CaRh2P2 (I4/mmm): theory against experiment

Lattice constant a
- calculated, r²SCAN: 4.014 Å
- calculated, GGA-PBEsol: 3.981 Å
- calculated, GGA-PBE: 4.038 Å
- measured: 4.018 Å (ThCr2Si2-type collapsed tetragonal, single crystal, X-ray diffraction)

Lattice constant c
- calculated, GGA-PBE: 9.732 Å
- calculated, GGA-PBEsol: 9.652 Å
- calculated, r²SCAN: 9.671 Å
- measured: 9.655 Å (ThCr2Si2-type collapsed tetragonal, single crystal, X-ray diffraction)